Computed values

Task: estimate the r2SCAN meta-GGA result for SnScAg₂ [P4/mmm].
Answer: basal-plane ρe-ph at 300 K 17.32 μΩ·cm, c-axis ρe-ph at 300 K 13.53 μΩ·cm, electron-phonon coupling constant λ 0.336 and electronic mean free path at T = 300 K 8.478 nm

Q: What does HSE06 hybrid DFT give for InZn₃Mg₄ [P4/mmm]?
A: The average volume per atom is 19 Å³/atom.

Task: estimate the r2SCAN meta-GGA result for SrCu2O2 [I41/amd].
Answer: lattice constant a 5.458 Å, unit-cell parameter c 9.843 Å, D_calc 5.589 g/cm^3, nearest-neighbor distance averaged over all atoms 1.964 Å, shortest Cu nearest-neighbour distance 1.841 Å and longest Cu–neighbour distance in the first coordination sphere 1.841 Å
Experimentally, it has a = 5.469, c = 9.826 Å (powder) and a density of 5.54 g/cm³ (single crystal, X-ray density, X-ray diffraction).

Task: estimate the r2SCAN+rVV10 result for PbSTe [P63mc] (remark: doubtful).
Answer: D(E) averaged from about 0.2 eV below to about 0.2 eV above EF 0.719 states/eV per atom

Task: estimate the PET-MAD-S 1.6 (machine-learned potential) result for Ga₄AgCuAs₂S₄ [C222].
Answer: Voigt–Reuss–Hill shear modulus 29.96 GPa, Young's modulus E in the Hill approximation 78.24 GPa, max. Γ phonon freq. (computed cell) 329.6 cm-1, ΔE_mix vs. I4̄m2 CuGa₂AsS₂ and I4̄m2 AgGa₂AsS₂ 6.141 meV atom⁻¹, Voigt-Reuss-Hill Poisson ratio ν_VRH 0.306 and longitudinal wave speed cL in a polycrystal 4.735 km/s

Q: What does SevenNet-0 (machine-learned potential) give for NiPtHf₂ [Amm2]?
A: The Voigt–Reuss–Hill shear modulus is 25.11 GPa, the Young's modulus E in the Hill approximation is 71.73 GPa, the Voigt-Reuss-Hill Poisson ratio ν_VRH is 0.428, the longitudinal wave speed cL in a polycrystal is 3.732 km/s, the speed of sound (shear waves, polycrystal) is 1.321 km/s and the Debye temperature (elastic) is 171.8 K.

Q: What does DFT (PBEsol) give for RbCs₂SbF₆ [R3]?
A: The Voigt–Reuss–Hill shear modulus is 7.38 GPa, the Young's modulus E in the Hill approximation is 19.92 GPa, the elastic stiffness constant C11 is 38.78 GPa, the elastic stiffness constant C12 is 24.41 GPa, the elastic stiffness constant C13 is 14.05 GPa and the elastic stiffness constant C33 is 25.58 GPa.

Q: What does PET-MAD-S 1.6 (machine-learned potential) give for Zr2Pt2GeSn [R3m] (remark: without LO-TO splitting)?
A: The top zone-centre optical mode is 215 cm-1.